Calculated properties

PBEsol predicts that a nanosheet of platinum ditelluride (PtTe₂) has a theoretical Eg (direct) of 1.050 eV. EAM (force field) gives FeCo2Ni3 (space group C2/m) a bulk modulus B of 169 GPa. PET-OMat-S (machine-learned potential) gives VCoSi (space group No. 216) (under biaxial strain of +3% in the (001) plane) a ΔE vs. the undeformed cell of 24.03 meV per atom and a mean biaxial stress (tension positive) of 9.554 GPa. PBE gives V₂Mn₃Ga₆ (space group No. 59) a net spin moment of 0.63 μ_B/atom. SevenNet-l3i5 (machine-learned potential) gives Cd₂Mn₂SeTe₃ (space group No. 156) a mean atomic volume of 25.4 Å³ per atom. r2SCAN+rVV10 gives TaNbP₂ (space group No. 187) (at 4 GPa) a lowest optical-branch frequency at the BZ center (negative for an imaginary mode) of 193.0 1/cm. PET-OMat-S (machine-learned potential) predicts that CrFeCu4Ge2 (space group R-3m) has a mean atomic volume of 13.3 Å³ per atom. PW91 predicts that MnAgAl2 (space group P4/mmm) (on the lattice of MnNiAl2) has a net spin moment of 0.30 μ_B/atom. PET-MAD-S 1.6 (machine-learned potential) gives Pb₄S₂SeTe (space group No. 10) (under biaxial strain of -1.5% in the (001) plane) a mean atomic volume of 29.1 Å³ per atom. PBEsol gives RuCu₃ (space group No. 123) (shear strain of +1.5% between the [110] and [001] directions) an average nearest-neighbour interatomic distance of 2.516 Å, a shortest Cu–neighbor distance in the first coordination shell of 2.511 Å and a distance from copper to the furthest atom in its first coordination sphere of 2.658 Å. PBE gives WMo (space group No. 65) (remark: doubtful: the k-mesh, or the interpolation on it, may be too coarse) an electronic density of states near the Fermi level (within about 0.2 eV) of 0.566 states/eV per atom. PET-OMat-S (machine-learned potential) gives Sr₃Zr₃Co₂Ni₂ (space group No. 8) (under biaxial strain of -0.5% in the (100) plane) a mean atomic volume of 23.6 Å³ per atom. PBE predicts that NbWMo₂ (space group No. 225) (remark: without LO-TO splitting) has an ω_max(Γ) of 243 1/cm. WC predicts that a nanosheet of magnesium aluminum hydride (MgAl₂H₈) (+0.5% in-plane biaxial strain) has a theoretical energy gap of 4.56 eV. MACE-MPA-0+D3(BJ) (machine-learned potential) predicts that In₂GaAlSb₄ (space group No. 42) (under biaxial strain of -1.5% in the (001) plane) has a ΔE vs. the undeformed cell of 2.463 meV per atom and a mean biaxial stress (tension positive) of -0.840 GPa. PBEsol predicts that YAlO3 (space group R-3c) (+0.5% biaxial strain in the (0001) plane) (remark: without LO-TO splitting) has an ω_max(Γ) of 754 1/cm. PBE predicts that cubic calcium ruthenium trioxide (space group No. 221) (fixed SrRuO₃ cell) (remark: doubtful) has a net spin moment of 0.40 μ_B/atom. HSE06 gives Ba₂TiSnO₆ (space group No. 25) (+1.6% [001] uniaxial strain) a theoretical energy gap of 3.57 eV. PBE predicts that Mo2NiAl (space group Fm-3m) (at 6 GPa) has an electronic density of states near the Fermi level (within about 0.2 eV) of 0.905 states/eV per atom and an average vF of 3.197 10⁵ m/s. WC gives Mg₅Cd₃S₈ (space group No. 81) (+1% axial strain along [100] at fixed cross-section) a theoretical Eg (direct) of 2.360 eV. PBEsol gives β-quartz silicon dioxide (under biaxial strain of +1.2% in the (0001) plane) a ΔE vs. the undeformed cell of 1.730 meV per atom and a mean biaxial stress (tension positive) of 1.694 GPa. WC gives Ba₂ZrSnO₆ (space group No. 123) a theoretical energy gap of 1.86 eV. In the lab, BaZr0.5Sn0.5O3 (alloy, Pm-3m) shows a band gap of 4.2 eV (UV-vis diffuse reflectance at room temperature). PBEsol predicts that ScAl₇N₈ (space group No. 8) has a density of 3.294 g/cm^3, an average nearest-neighbour interatomic distance of 1.900 Å, a unit-cell edge length a of 20.86 Å, a lattice parameter b of 3.157 Å, a unit cell dimension c of 5.488 Å and a lattice parameter β (conventional cell) of 105.1 deg. PET-OMAD-S (machine-learned potential) predicts that AlCu (space group No. 123) (remark: doubtful: it relaxed to a cell whose proportions differ from the given one's by over 8%) has a mean atomic volume of 13.0 Å³ per atom. Measurements on AlCu (C2/m) find a volume of 14.03 Å³/atom (diffraction). PBE+D3 predicts that SbGaSe₂Te (space group No. 8) (biaxially strained by +2% in the (100) plane, cell otherwise fixed) (remark: doubtful) has an electronic density of states near the Fermi level (within about 0.2 eV) of 0.141 states/eV per atom. PBEsol predicts that TaNb2W3 (space group P1) has a mean atomic volume of 16.5 Å³ per atom. r2SCAN gives HfZr₃O₈ (space group No. 38) (remark: doubtful: it includes the strain energy of another functional's geometry) an enthalpy of formation of -3.80 eV per atom. rev-vdW-DF2 predicts that GeBi₂Sb₂Te₇ (space group No. 164) (-1.5% [112̄0] uniaxial strain) has a unit-cell edge length a of 4.341 Å, a unit cell dimension c of 23.91 Å, a density of 6.988 g/cm^3, an average nearest-neighbour interatomic distance of 3.050 Å, a shortest Te–neighbor distance in the first coordination shell of 2.999 Å and a distance from tellurium to the furthest atom in its first coordination sphere of 3.253 Å. PBE predicts that a sheet of MoSSe has an electron affinity of 4.07 eV. LDA gives ScBiMn₂O₆ (space group No. 146) (+3.6% [0001] uniaxial strain) a net spin moment of 0.80 μ_B/atom. LDA gives Fe₂CoNi (space group No. 123) a net spin moment of 1.16 μ_B/atom. MACE-MPA-0 (machine-learned potential) predicts that Be₂CrCo (space group No. 225) has a Voigt–Reuss–Hill shear modulus of 94.50 GPa, a VRH-averaged elastic modulus E of 239.2 GPa, an elastic modulus C11 of 242.3 GPa, an elastic modulus C12 of 133.8 GPa, an elastic modulus C44 of 137.0 GPa and a Hill-averaged Poisson ratio of 0.266.